Computed values

* zinc-blende CdTe (F-43m): PBEsol+D3 volume per atom 33.4 A^3/atom; vs measured: volume 34.01 Å³/atom (diffraction)
* Rb4SnP2 (R-3m): r2SCAN meta-GGA lowest zone-center optical phonon frequency (negative if imaginary) -197.8 1/cm
* PtS (P42/mmc): DFT (PBEsol) volume per atom 18.3 A^3/atom; vs measured: volume 18.36 Å³/atom (diffraction)
* MgCd4Te5 (I-4m2), -2% biaxial strain in the (001) plane: r2SCAN meta-GGA (remark: without LO-TO splitting) maximum zone-center phonon frequency (no LO-TO splitting) 278 1/cm
* Ag2ZnSiS4 (I-4): r2SCAN meta-GGA effective mass of electrons 0.22 m_0
* monoclinic CHf3N2Ti6 (C2/m): DFT (PBEsol) density of states within about 0.4 eV of the Fermi energy 0.656 states/eV per atom, GH 89.13 GPa, Young's modulus (Voigt–Reuss–Hill average) 223.2 GPa, highest Γ-point phonon frequency of the simulation cell 685.6 1/cm, Poisson's ratio (Voigt–Reuss–Hill average) 0.252, vL (polycrystal) 5.754 km/s
* monoclinic CsI4K2Na (P2/m): r2SCAN+rVV10 enthalpy of formation -1.81 eV per atom
* rhombohedral AsIn8P7 (R3m): r2SCAN+D4 (remark: doubtful: it includes the strain energy of another functional's geometry) enthalpy of formation -0.36 eV per atom
* cubic Ni3Si (Pm-3m), +2% uniaxial deformation along [110], cell otherwise fixed: DFT (PBEsol) calculated bandgap 0.00 eV; vs measured: unstrained Ni3Si (Pm-3m): band gap 0 eV (metallic, no gap)
* trigonal GeSi4Sn (P3m1): HSE06 hybrid DFT (remark: doubtful: it includes the strain energy of another functional's geometry) enthalpy of formation 0.11 eV per atom
* Ag2SiTeO6 (R3): r2SCAN+rVV10 enthalpy of formation -1.37 eV per atom
* PdCuIn2 (P4/mmm): DFT-LDA volume per atom 16.3 A^3/atom
* WC-type SZr: rMS-RPBEl density of states within about 0.2 eV of the Fermi energy 0.089 states/eV per atom
* tetragonal AgBi2La (P4/nmm): HSE06 hybrid DFT C33 61.23 GPa, C44 31.65 GPa, Poisson's ratio (Voigt–Reuss–Hill average) 0.299, vL (polycrystal) 3.104 km/s, transverse elastic wave velocity in the polycrystal 1.661 km/s, Debye temperature (elastic) 181.3 K
* hexagonal Cu2LaZn3 (P6/mmm): DFT (PBEsol) C33 168.9 GPa, C44 50.72 GPa, unscreened plasma energy averaged over polarisation directions 5.011 eV, basal-plane Drude plasma energy ħω_p 4.846 eV, Drude plasma energy ħω_p along the c axis 5.325 eV, product of resistivity and electron mean free path, averaged over directions 12.06 10⁻¹⁶ Ω m²
* monoclinic CN3Ta4 (Pm): MACE-MPA-0 (machine-learned potential) volume per atom 11.9 A^3/atom
* orthorhombic RuTa3 (Immm): DFT (PBEsol) (remark: without LO-TO splitting) maximum zone-center phonon frequency (no LO-TO splitting) 214 1/cm
* B7AlN4P4 (P3m1): PET-OMat-S (machine-learned potential) K0 196 GPa
* NaSnBr3 (Cmc21), +1.5% biaxial strain in the (010) plane: LC-ωPBE calculated smallest valence-to-conduction band gap at the same k-point 7.579 eV
* tetragonal CaEu2GaZn2 (I4mm): PBEsol+U density of states within about 0.4 eV of the Fermi energy 0.629 states/eV per atom, spin polarization near the Fermi level 5.02 %, maximum local spin moment 6.756 Bohr magnetons
* cubic TeZn (F-43m): r2SCAN meta-GGA (remark: without LO-TO splitting) maximum zone-center phonon frequency (no LO-TO splitting) 176 1/cm; vs measured: highest zone-centre phonon 177 cm⁻¹ (zinc blende, single crystal, 300 K, off-resonance Raman)
* hexagonal AsCa2Cu2P (P-6m2), -1.6% axial strain in the [1-100] direction: r2SCAN meta-GGA calculated bandgap 0.00 eV
* tetragonal AgHfPdSi2 (I-4m2): r2SCAN meta-GGA ρ(300 K) 28.5 uOhm cm
* hexagonal AgCuNb (P6_3/mmc): HSE06 hybrid DFT enthalpy of formation 0.19 eV per atom
* monoclinic BaCO3 (P2_1/m): DFT (PBEsol) volume per atom 15.3 A^3/atom; vs measured: BaCO3 (Pnma): volume 15.23 Å³/atom (diffraction)
* V3Ni (Pm-3n): r2SCAN+rVV10 volume per atom 12.4 A^3/atom
* orthorhombic MgPtSc (Cmcm), under biaxial strain of -4.5% in the (001) plane, other dimensions fixed: r2SCAN+SOC density of states within about 0.2 eV of the Fermi energy 0.542 states/eV per atom, energy difference ΔE with respect to the unstrained lattice 67.19 meV per atom, average in-plane stress (σxx + σyy)/2 (tensile > 0) -14.32 GPa
* MgAs2 (I4122): mBEEF calculated bandgap 1.46 eV
* Pt3Pd5 (R-3m): HISS density of states within about 0.2 eV of the Fermi energy 1.246 states/eV per atom
* tetragonal GeO8Zr3 (I-42m), strained +0.75% in shear between [001] and [110]: r2SCAN+rVV10 calculated bandgap 4.58 eV
* tetragonal Au2CdMg5Pt4 (I4/mmm), P = 10 GPa: MACE-MPA-0 (machine-learned potential) lowest zone-center optical phonon frequency (negative if imaginary) 65.77 1/cm
* LaAu4Zn (F-43m): r2SCAN meta-GGA enthalpy of formation -0.43 eV per atom